DFT results

Calculations on LiDyS2 (lithium dysprosium sulfide) [P6_3mc, No. 186] with DFT-HSE06 (remark: 4f levels left out) yield a calculated E_g^dir of 3.59 eV. With DFT-HSE06, we obtain for NaMnAs (sodium manganese arsenide) [P4/nmm, No. 129] a calculated E_g^dir of 1.87 eV. Calculations on LiIO4 [P2/c, No. 13] with DFT-HSE06 yield a calculated E_g^dir of 3.29 eV. With r2SCANh, we obtain for NaLi2MgAlS4 [Cc, No. 9] a calculated E_g^dir of 4.86 eV, a ρ_calc of 2.06 g/cm³ and an energy above the lowest-energy combination of other phases of 50 meV per atom. With DFT-HSE06, we obtain for BaSrNCl [R-3m, No. 166] a calculated E_g^dir of 2.36 eV. Calculations on RbNaHgCl4 (rubidium sodium mercury chloride) [P2_1, No. 4] with DFT-HSE06 yield a calculated E_g^dir of 3.87 eV. With DFT-HSE06, we obtain for TaO2Cl [Pnma, No. 62] a calculated E_g^dir of 4.20 eV. Calculations on Mn2TlAsTe [I4mm, No. 107] with r2SCANh yield a calculated E_g^dir of 1.69 eV and a ρ_calc of 6.35 g/cm³. With DFT-r2SCAN, we obtain for Ba4N2Se [P2/m, No. 10] a calculated E_g^dir of 0.17 eV. Calculations on KOH·4H2O [I4_1md, No. 109] (no spin) with r2SCAN+rVV10 yield a calculated E_g^dir of 5.45 eV. With DFT-r2SCAN, we obtain for La2LuNiO6 [P21/c] a calculated E_g^dir of 0.46 eV. Calculations on Mg3Sb2 (magnesium antimonide) [P-3m1, No. 164] with DFT-HSE06 yield a calculated E_g^dir of 1.77 eV. Calculations on CdInGaTe4 [I-4] with DFT-HSE06 yield a calculated E_g^dir of 1.81 eV. With DFT-r2SCAN, we obtain for LiOH·4H2O [P1, No. 1] a calculated E_g^dir of 5.59 eV. With DFT-HSE06, we obtain for V4O7(OH) [Pm] a calculated E_g^dir of 1.07 eV. With DFT-HSE06, we obtain for CsSnBr3 (cesium tin bromide) [Im-3, No. 204] a calculated E_g^dir of 0.92 eV. Calculations on skippenite (Bi2TeSe2) [R-3m, No. 166] with DFT-HSE06 yield a calculated E_g^dir of 1.20 eV and a calculated fundamental gap including spin–orbit effects of 0.18 eV. Experiment gives Bi2TeSe2 (alloy, R-3m) a band gap of 0.25 eV (ARPES at 10-80 K). Calculations on Ra2LaReO6 (radium lanthanum rhenium oxide) [Ima2, No. 46] with DFT-HSE06 yield a calculated E_g^dir of 1.81 eV, a ρ_calc of 8.36 g/cm³ and an energy above the lowest-energy combination of other phases of 125 meV per atom. Calculations on GeAs4Te5 [P3m1, No. 156] with r2SCAN+rVV10 yield a calculated E_g^dir of 0.44 eV. Calculations on CsBiO3 (cesium bismuth oxide) [P-31c, No. 163] with DFT-HSE06 yield a calculated E_g^dir of 2.46 eV. With DFT-r2SCAN, we obtain for Na2CoP2O7 [P-1, No. 2] a calculated E_g^dir of 1.85 eV. With DFT-HSE06, we obtain for Cs2K2Au2O (cesium potassium gold oxide) [I4/mmm, No. 139] a calculated E_g^dir of 1.85 eV. With DFT-HSE06, we obtain for LaYAl2O6 [Imm2] a calculated E_g^dir of 5.76 eV, a ρ_calc of 5.98 g/cm³ and an energy above the lowest-energy combination of other phases of 33 meV per atom. Calculations on Mo3SiO8 [P3m1, No. 156] with DFT-HSE06 yield a calculated E_g^dir of 2.30 eV.